{"compound": "monoclinic Mn3FeNb8O24", "space_group": "P2", "method": "r²SCAN+U", "me* [mₑ]": 8.80}
{"compound": "Y3Cu4Ge2Si2", "space_group": "Immm", "method": "r²SCAN", "L*": 74, "redness (a*)": 2, "b*": -1, "CIE 1976 a,b chroma": 2}
{"compound": "KTbMgBr6", "space_group": "P-31c", "method": "r²SCAN+rVV10", "Mg–Br nearest-neighbor distance [Å]": 2.68, "Tb–Br nearest-neighbor distance [Å]": 2.80, "K–Br nearest-neighbor distance [Å]": 3.22}
{"compound": "monoclinic KTlGe2Cl6", "space_group": "C2/c", "method": "r²SCAN+rVV10", "principal EFG component Vzz at the K site [×10²¹ V/m²]": -1.59, "electric field gradient asymmetry η at the potassium nucleus": 0.95, "absolute value of eQV_zz/h at the potassium nucleus [MHz]": 2.32, "highest nuclear quadrupole resonance frequency of potassium [MHz]": 1.33, "principal EFG component Vzz at the Tl site [×10²¹ V/m²]": 3.84, "electric field gradient asymmetry η at the thallium nucleus": 0.10}
{"compound": "tetragonal FePdPtCu", "space_group": "I-4m2", "method": "r²SCAN", "elastic tensor component C11 [GPa]": 273, "elastic tensor component C12 [GPa]": 149, "elastic tensor component C13 [GPa]": 179, "elastic tensor component C33 [GPa]": 242, "elastic tensor component C44 [GPa]": 112, "elastic tensor component C66 [GPa]": 104}
{"compound": "hexagonal ordered Sr0.5Ca0.5Sn3", "space_group": "P-6m2", "method": "r²SCAN", "Sr 4d partial density of states at the Fermi level per eV per Sr atom": 0.26, "Ca 3d partial density of states at the Fermi level per eV per Ca atom": 0.26, "Sn 5s partial density of states at the Fermi level per eV per Sn atom": 0.080, "Sn 5p partial density of states at the Fermi level per eV per Sn atom": 0.39}
{"compound": "monoclinic LaNiAu", "space_group": "P2_1/c", "method": "r²SCAN", "free-carrier plasma frequency [eV]": 2.77, "Fermi-surface rms average of vF [×10⁵ m/s]": 3.16, "ρλ [×10⁻¹⁶ Ω m²]": 21.9, "smallest intraband plasma frequency [eV]": 2.42, "maximum plasma energy ħω_p [eV]": 3.01, "ρλ product along the best axis [×10⁻¹⁶ Ω m²]": 19.4}
{"compound": "ThTiPt4Al2", "space_group": "R-3m", "method": "r²SCAN", "ε′(633 nm)": -1.6, "absorptive part ε2 of the complex permittivity for 633 nm light": 22}
{"compound": "monoclinic Y4CoAt5", "space_group": "C2/m", "method": "r²SCAN+rVV10", "theoretical bandgap energy [eV]": 0.00}
{"compound": "orthorhombic ZrAs2", "space_group": "Pnma", "method": "r²SCAN", "Zr 4d electron count per atom (filled states)": 3.0, "Zr 4d-band center vs. EF (occupied states) [eV]": -3.24, "As 4s electron count per atom (filled states)": 1.6, "As 4s-band center vs. EF (occupied states) [eV]": -11.39, "As 4p electron count per atom (filled states)": 3.5, "As 4p-band center vs. EF (occupied states) [eV]": -3.72}
{"compound": "Rh2RuIrSe8", "space_group": "P2/m", "method": "r²SCAN", "unscreened plasma energy of the conduction electrons [eV]": 3.22, "unscreened plasma energy (minimum over polarisation directions) [eV]": 3.11, "lowest plasmon energy ħω_pl [eV]": 21.71, "αs (opaque sample) [%]": 55, "fraction of daylight transmitted by a 10-nm-thick film [%]": 25, "width of the energy range where the principal components of Re ε differ in sign [eV]": 0.00}
{"compound": "ScCrPd4Ga2", "space_group": "P4/mmm", "method": "r²SCAN", "formation energy [eV per atom]": -0.65}
{"compound": "Zr3CoRh2", "space_group": "Cmmm", "method": "r²SCAN", "theoretical bandgap energy [eV]": 0.00}
{"compound": "monoclinic CsAgPmCl5", "space_group": "C2/c", "method": "r²SCAN+rVV10", "volume [Å³/atom]": 32.4}
{"compound": "NaCu2O2", "space_group": "Pnma", "experiment": "ordered moment 0.56 μB (orthorhombic, powder, for Cu, neutron diffraction)", "method": "r²SCAN+U", "maximum sphere-projected spin moment [Bohr magnetons]": 0.64, "altermagnetic stabilisation energy, min E_other − min EAM [meV per magnetic atom]": -1.1}
{"compound": "orthorhombic La2PdAu", "space_group": "Amm2", "method": "r²SCAN", "unscreened plasma energy of the conduction electrons [eV]": 4.29, "unscreened plasma energy (minimum over polarisation directions) [eV]": 3.98, "lowest plasmon energy ħω_pl [eV]": 11.44, "localized surface plasmon resonance quality factor −ε1/ε2 at 633 nm": 0.23, "αs (opaque sample) [%]": 42, "fraction of daylight transmitted by a 10-nm-thick film [%]": 37}
{"compound": "tetragonal RbNa2Pa2O7", "space_group": "I4/mmm", "method": "r²SCAN", "theoretical bandgap energy [eV]": 0.00}
{"compound": "MnPaGe2O8", "space_group": "I-4m2", "method": "r²SCAN+U", "Mn 3d partial density of states at the Fermi level per eV per Mn atom": 0.021, "Pa 6d partial density of states at the Fermi level per eV per Pa atom": 0.001, "Pa 5f partial density of states at the Fermi level per eV per Pa atom": 0.011, "Ge 4s partial density of states at the Fermi level per eV per Ge atom": 0.00, "Ge 4p partial density of states at the Fermi level per eV per Ge atom": 0.001, "O 2p partial density of states at the Fermi level per eV per O atom": 0.063}
{"compound": "Ba4AuSe3", "space_group": "Pm-3m", "method": "r²SCAN+rVV10", "net spin moment μS from a spin-orbit calculation [μB per formula unit]": 0.66}
{"compound": "LiAlP4O12", "space_group": "Pbcn", "method": "r²SCAN", "me* [mₑ]": 0.56}
{"compound": "MgBeSn2P4", "space_group": "I-4", "method": "r²SCAN shifted to the HSE06 gap", "theoretical absorption edge offset above Eg [eV]": 0.13, "E_onset (direct absorption, α = 10/μm) [eV]": 2.77, "coefficient of direct absorption for 589 nm light [per μm]": 2.2, "ideal PCE at 0.5 μm absorber thickness (direct transitions only) [%]": 20.9}
{"compound": "orthorhombic Pt6Zn5Ga", "space_group": "Immm", "method": "r²SCAN", "principal EFG component Vzz at the Ga site [×10²¹ V/m²]": -2.77, "electric field gradient asymmetry η at the gallium nucleus": 0.26, "absolute value of eQV_zz/h at the gallium nucleus [MHz]": 11.5, "highest nuclear quadrupole resonance frequency of gallium [MHz]": 5.79}
{"compound": "orthorhombic LiAg3O2", "space_group": "Ibam", "method": "r²SCAN", "absolute value of eQV_zz/h at the oxygen nucleus [MHz]": 1.36, "highest nuclear quadrupole resonance frequency of oxygen [MHz]": 0.406}
{"compound": "rhombohedral ordered Ba0.5Ca0.5Se", "space_group": "R3m", "method": "r²SCAN+rVV10", "formation energy [eV per atom]": -2.27}